Benchmark for Bi2In4S9 (P21/m)

Volume. Calculations give 23.48 Å³/atom with r2SCAN+rVV10 and 22.4 Å³/atom with HSE06+D3. Experiment gives 23.40 Å³/atom (diffraction).